Calculated properties

r2SCAN gives trigonal Tb₅YN₄ (P3̄m1) a shear modulus of 48 GPa and a Young's modulus of 123 GPa.
r2SCAN predicts that monoclinic Sn₂GeRuS₄ (Cc) has a shear modulus of 35 GPa and a Young's modulus of 88 GPa.
r2SCAN gives Mn4Co8AlSi3 (Pm-3m) a shear modulus of 130 GPa and a Young's modulus of 327 GPa.
r2SCAN gives trigonal yttrium oxyfluoride a shear modulus of 69 GPa and a Young's modulus of 180 GPa.
r2SCAN predicts that Sr3Ga2O6 (I4/mmm) has a shear modulus of 61 GPa and a Young's modulus of 158 GPa.
r2SCAN predicts that hexagonal Ta₂Fe₃Co (P6₃/mmc) has a shear modulus of 90 GPa and a Young's modulus of 233 GPa.
r2SCAN+rVV10 predicts that monoclinic CuCrP₂S₆ (CCPS) (P2₁/c) has a shear modulus of 23 GPa and a Young's modulus of 57 GPa.
r2SCAN+rVV10 gives trigonal Li₂InGa₂Si₂As (P3m1) a shear modulus of 47 GPa and a Young's modulus of 113 GPa.
r2SCAN predicts that Ca4ZrN3 (R-3m) has a shear modulus of 26 GPa and a Young's modulus of 68 GPa.
r2SCAN+rVV10 gives monoclinic TeSeO₄ (Cc) a shear modulus of 26 GPa and a Young's modulus of 64 GPa.
r2SCAN gives rhombohedral Ti₃O₂ (R3̄c) a shear modulus of 120 GPa and a Young's modulus of 304 GPa.
r2SCAN gives hexagonal PtAg (P6̄m2) a shear modulus of 59 GPa and a Young's modulus of 160 GPa.
r2SCAN predicts that Nb2Mo2C3 (C2/m) has a shear modulus of 123 GPa and a Young's modulus of 313 GPa.
r2SCAN+rVV10 gives Al5AsP4 (Cmc21) a shear modulus of 48 GPa and a Young's modulus of 122 GPa.
r2SCAN gives CoFe2S4 (Imma) a shear modulus of 39 GPa and a Young's modulus of 101 GPa.
r2SCAN+U gives K2FeGeO4 (I-4) a shear modulus of 30 GPa and a Young's modulus of 78 GPa.
r2SCAN gives ZnFe2S3 (Cmc21) a shear modulus of 25 GPa and a Young's modulus of 67 GPa.
r2SCAN predicts that AlB2-type chromium diboride (P6/mmm) has a shear modulus of 198.1 GPa and a Young's modulus of 461 GPa. When it is measured, the shear modulus is 175 GPa (single crystal, 300 K, rectangular parallelepiped resonance) and the Young's modulus is 422.5 GPa (single crystal, 300 K, rectangular parallelepiped resonance).
r2SCAN+rVV10 gives molybdenite (molybdenum disulphide) (P6₃/mmc) a shear modulus of 33 GPa and a Young's modulus of 83 GPa. Experimentally, it has a Young's modulus of 330 GPa (suspended thin sheets, average).
r2SCAN gives monoclinic Ca₂OBr₂ (P2₁/m) a shear modulus of 11 GPa and a Young's modulus of 29 GPa.
r2SCAN+rVV10 gives chalcopyrite lithium aluminum telluride a shear modulus of 14 GPa and a Young's modulus of 37 GPa.
r2SCAN gives monoclinic Tl₂Pb₂O₃ (C2/c) a shear modulus of 11 GPa and a Young's modulus of 28 GPa.
r2SCAN predicts that CsCdSb (P4/nmm) has a shear modulus of 9 GPa and a Young's modulus of 24 GPa.
r2SCAN predicts that hexagonal RaGeO₃ (P6₃/mmc) has a shear modulus of 30 GPa and a Young's modulus of 81 GPa.
r2SCAN gives tetragonal Ti₁₅MoN₁₇Br₁₅ (P4mm) a shear modulus of 19 GPa and a Young's modulus of 45 GPa.
r2SCAN predicts that Ti3B2C2 (R-3m) has a shear modulus of 224 GPa and a Young's modulus of 520 GPa.
r2SCAN predicts that CaDyTe2 (P4/mmm) has a shear modulus of 32 GPa and a Young's modulus of 80 GPa.
r2SCAN predicts that monoclinic Fe₂Al₂SiTe₂ (P2₁/m) has a shear modulus of 21 GPa and a Young's modulus of 52 GPa.
r2SCAN gives cubic Ba₆HfO₈ (Fm3̄m) a shear modulus of 42 GPa and a Young's modulus of 107 GPa.
r2SCAN gives orthorhombic Sr₂PtSb₂ (Cmc2₁) a shear modulus of 18 GPa and a Young's modulus of 49 GPa.
r2SCAN+U gives triclinic Cs₆Ni₅O₉(O₂) (P1̄) a shear modulus of 6 GPa and a Young's modulus of 16 GPa.
r2SCAN predicts that rhombohedral Hf₆MoN₇ (R3̄) has a shear modulus of 139 GPa and a Young's modulus of 359 GPa.